Formula	Space group	Case	Theory	Remark	Work function φ [eV]	lab value
β-tin Si	I41/amd	(001) surface, 6.6 Å film	LDA	-	4.47	Si (Fd-3m): work function 4.85 eV (single crystal, (001) face, 2x1 reconstructed clean surface)
(101)-oriented L10 NiFe surface	P4/mmm	8.1-Å-thick slab	PBEsol	-	5.05	-
HfSeTe	P3m1	freestanding sheet, 3 ML	r2SCAN	doubtful	4.81	-
(001)-oriented Au2AgSn surface	Cmcm	9.9-Å-thick slab	LDA	-	4.92	-
(110)-oriented double perovskite Ba2LiOsO6 surface	-	5.7-Å-thick slab	PBEsol	-	3.94	-
TaWMo	-	(100) film, about 8 Å thick (on the ordered crystal's own axes), with Re for the outermost Mo	PBEsol	-	4.23	-
(100)-oriented ordered NiGe0.5Si0.5 surface	P2_1	4.6-Å-thick slab	PBEsol	-	4.67	-
2H-TaS2	-	freestanding sheet, 3 ML	optB88-vdW	-	6.21	TaS2 (P63/mmc): work function 5.6 eV
MoReSe2S2	-	freestanding sheet	PBEsol	-	4.34	-
RhAl3	Pm-3m	(111) surface, 11.1 Å film	WC	-	4.38	-
(010)-oriented NiZnS4 surface	P2_1/c	5.7-Å-thick slab	LDA	-	5.18	-
IrAsI	P3m1	sheet, 2 layers	optB88-vdW	doubtful	4.43	-